DFT results

Formula  Symmetry  Case  Method  Result  experiment
CrCl3  P63/mcm  -  r²SCAN+U+rVV10  total magnetic moment per atom 0.00 μ_B/atom  CrCl3 (rhombohedral low-temperature phase, R-3): saturation moment per atom 0.75 μB (in a saturating field, 2 K, magnetization)
HfOsAl  No. 62  -  DFT-r2SCAN  atomic volume 17.0 Å³ per atom  -
LiFeCl3  No. 38  -  r²SCAN+U  ΔE_f -1.53 eV per atom  -
La3Cu3Bi4  I-43d  -  DFT-HSE06  atomic volume 25.5 Å³ per atom  -
YAlF6  No. 148  -  DFT-r2SCAN  shear modulus μ 25 GPa; Young's modulus 43 GPa  -
Mg4PtAu  I4/mcm  -  DFT-PBE  total magnetic moment per atom 0.00 μ_B/atom  -
elpasolite Cs2KVF6  -  -  r²SCAN+U  F2 release energy 9.77 eV per molecule; first-step weight loss due to F2 release 12.1 %  -
Fe13Ge3  Pm-3m  -  DFT-r2SCAN  theoretical E_gap 0.00 eV  -
V5Al3N  No. 193  -  DFT-r2SCAN  ΔE_f -0.46 eV per atom  -
K3As7  No. 146  start: r²SCAN  GW (G0W0@r²SCAN)  theoretical E_gap 2.69 eV  -
lithium nickel dioxide (LiNiO2)  No. 74  -  DFT-r2SCAN  ΔE_f -1.54 eV per atom  LiNiO2 (R-3m): formation enthalpy -593.2 kJ/mol (powder, 298 K, high-temperature oxide melt drop solution calorimetry)
ZrNi4Ru  No. 216  -  DFT-PBEsol  atomic volume 12.4 Å³ per atom  -
InVBr3  No. 167  -  DFT-HSE06  spin-alignment-induced bandgap narrowing in HSE06 0.47 eV; FM-state bandgap (HSE06) 2.96 eV  -
potassium vanadium trifluoride (KVF3)  No. 2  -  DFT-PBE  atomic volume 17.1 Å³ per atom  KVF3 (Pm-3m): volume 14.10 Å³/atom (diffraction)
KCuCrS3  Cmcm  -  DFT-r2SCAN  atomic volume 19.9 Å³ per atom  -
calcium dioxide (CaO2)  No. 33  -  DD-r²SCANH  offset of the lowest direct gap above the band gap computed with DD-r²SCANH 0.04 eV  -